First-principles data

## ordered ZnSe₀.₅S₀.₅ [R3m]
r2SCAN results
average volume per atom: 21.1 Å3/atom

## Mg0.625Cu0.375O [Fm-3m], random alloy
r2SCAN results
remark: The cell didn't keep the structure that is given, since it was strained by 5%, so its values are those of a distorted form
average volume per atom: 9.4 Å3/atom

## SrCaIrSi [R3m]
r2SCAN+rVV10 results
average volume per atom: 29.2 Å3/atom

## MgAu₂F₁₂ [P4̄m2]
r2SCAN+rVV10 results
average volume per atom: 15.0 Å3/atom

## Ni₅AsTe₂ [I4/mmm]
r2SCAN+rVV10 results
average volume per atom: 16.1 Å3/atom

## PuPS₄ [P1̄]
r2SCAN+rVV10 results
average volume per atom: 24.1 Å3/atom

## orthorhombic perovskite YGaO₃
r2SCAN results
average volume per atom: 11.0 Å3/atom

## Hf(O₁₋ₓSeₓ)₂ (x = 0.0625) [P2₁/c], chemically disordered alloy
r2SCAN results
average volume per atom: 12.1 Å3/atom

## (FeₓGa₁₋ₓ)₂O₃ (x = 0.625) [R3̄c], chemically disordered alloy
r2SCAN+U results
average volume per atom: 10.0 Å3/atom

## Sc₂Te₀.₃₁₂S₂.₆₈₈ [Fddd], chemically disordered alloy
r2SCAN+rVV10 results
average volume per atom: 21.9 Å3/atom

## YCuOSe [P4/nmm]
r2SCAN results
average volume per atom: 16.4 Å3/atom

## Ruddlesden-Popper strontium orthostannate [I4/mmm]
r2SCAN results
average volume per atom: 14.8 Å3/atom

## Na₂ZrSe₃ [C2/m]
r2SCAN results
average volume per atom: 24.0 Å3/atom
experiment: volume 23.81 Å³/atom (diffraction)

## Cu₂HgGe₀.₈₆₇Sn₀.₁₃₃S₄ [I4̄2m], chemically disordered alloy
r2SCAN results
average volume per atom: 20.1 Å3/atom

## Ta₀.₇₅Zr₂.₂₅AlC₂ [P6₃/mmc], chemically disordered alloy
r2SCAN results
average volume per atom: 15.2 Å3/atom

## titanium diselenide [P6₃mc]
r2SCAN+rVV10 results
average volume per atom: 22.4 Å3/atom
experiment: TiSe2 (P-3m1): volume 21.80 Å³/atom (diffraction)